Formula, Space group, Case, Method, Remark, Volume [Å³/atom], experiment
PdTe2, P-3m1, -, LDA, -, 23.2, "volume 23.90 Å³/atom (113 K, diffraction)"
zinc-blende BP, -, +3% uniaxial strain along [111], PBE, -, 12.1, unstrained BP (F-43m): volume 11.68 Å³/atom (diffraction)
monoclinic WO3, No. 14, +2% biaxial strain in the (001) plane, PET-OMat-S (machine-learned potential), doubtful, 14.8, unstrained WO3 (P21/c): volume 13.22 Å³/atom (diffraction)
Al3Zr3C5, No. 194, at 6 GPa, PBEsol, -, 11.7, -
NiCo2RuSi4, No. 166, -, SevenNet-0 (machine-learned potential), -, 11.6, -
Ta2AgLiO6, No. 146, -2% biaxial strain in the (0001) plane, PBE, -, 11.6, -
RuTiSr2O6, No. 123, -2.4% biaxial strain in the (100) plane, PBEsol, doubtful, 11.5, -
ScCsCl4, No. 137, +1% biaxial strain in the (001) plane, PBEsol, -, 37.9, -
WC-type HfS, -, -, SevenNet-0 (machine-learned potential), -, 17.2, -
CoLaAsO, No. 129, at 4 GPa, PBEsol, -, 16.1, -
CdMg3Ge2Si2N8, No. 1, -, PBEsol, -, 11.5, -
PbYPSe, No. 123, -, MACE-MPA-0 (machine-learned potential), -, 26.2, -